First-principles data

zircon (ZrSiO4)
functional: r²SCAN
average sound velocity v_m: 5.28 km s⁻¹
highest acoustic velocity v_max over all propagation directions: 10.17 km s⁻¹
minimum acoustic velocity v_min over all propagation directions: 3.26 km s⁻¹
longitudinal acoustic impedance of the polycrystalline aggregate: 41.3 MRayl
amorphous limit of the lattice thermal conductivity at room temperature from the Cahill model: 1.48 W m-1 K-1
experiment: mean speed of sound 5.351 km/s (measured elastic constants)

Tl3AsS3 in R3m
functional: r²SCAN+rVV10
average sound velocity v_m: 1.32 km s⁻¹
highest acoustic velocity v_max over all propagation directions: 2.41 km s⁻¹
minimum acoustic velocity v_min over all propagation directions: 1.10 km s⁻¹
longitudinal acoustic impedance of the polycrystalline aggregate: 16.6 MRayl
amorphous limit of the lattice thermal conductivity at room temperature from the Cahill model: 0.29 W m-1 K-1

CaGa2SnAs4 (calcium gallium tin arsenide) in I-42m
functional: r²SCAN+rVV10
average sound velocity v_m: 1.92 km s⁻¹
highest acoustic velocity v_max over all propagation directions: 4.16 km s⁻¹
minimum acoustic velocity v_min over all propagation directions: 1.55 km s⁻¹
longitudinal acoustic impedance of the polycrystalline aggregate: 18.5 MRayl
amorphous limit of the lattice thermal conductivity at room temperature from the Cahill model: 0.44 W m-1 K-1

wolframite-type MnMoO4
functional: r²SCAN+U
average sound velocity v_m: 3.06 km s⁻¹
highest acoustic velocity v_max over all propagation directions: 7.24 km s⁻¹
minimum acoustic velocity v_min over all propagation directions: 1.33 km s⁻¹
longitudinal acoustic impedance of the polycrystalline aggregate: 30.8 MRayl
amorphous limit of the lattice thermal conductivity at room temperature from the Cahill model: 1.07 W m-1 K-1

Ca3AlAs3 (calcium aluminum arsenide) in Pnma
functional: r²SCAN
average sound velocity v_m: 3.35 km s⁻¹
highest acoustic velocity v_max over all propagation directions: 5.64 km s⁻¹
minimum acoustic velocity v_min over all propagation directions: 2.73 km s⁻¹
longitudinal acoustic impedance of the polycrystalline aggregate: 18.4 MRayl
amorphous limit of the lattice thermal conductivity at room temperature from the Cahill model: 0.68 W m-1 K-1

zinc-blende BeTe
functional: r²SCAN
average sound velocity v_m: 3.21 km s⁻¹
highest acoustic velocity v_max over all propagation directions: 5.07 km s⁻¹
minimum acoustic velocity v_min over all propagation directions: 2.51 km s⁻¹
longitudinal acoustic impedance of the polycrystalline aggregate: 24.1 MRayl
amorphous limit of the lattice thermal conductivity at room temperature from the Cahill model: 0.69 W m-1 K-1

Co3Be2B (cobalt beryllium boride) in Cmmm
functional: r²SCAN
remark: metallic, and in good metals electrons carry most of the heat
average sound velocity v_m: 5.22 km s⁻¹
highest acoustic velocity v_max over all propagation directions: 8.21 km s⁻¹
minimum acoustic velocity v_min over all propagation directions: 4.63 km s⁻¹
longitudinal acoustic impedance of the polycrystalline aggregate: 56.9 MRayl
amorphous limit of the lattice thermal conductivity at room temperature from the Cahill model: 1.69 W m-1 K-1

Ca3In2O6 (calcium indium oxide) in Pmc21
functional: r²SCAN
average sound velocity v_m: 3.81 km s⁻¹
highest acoustic velocity v_max over all propagation directions: 7.43 km s⁻¹
minimum acoustic velocity v_min over all propagation directions: 2.81 km s⁻¹
longitudinal acoustic impedance of the polycrystalline aggregate: 32.3 MRayl
amorphous limit of the lattice thermal conductivity at room temperature from the Cahill model: 1.11 W m-1 K-1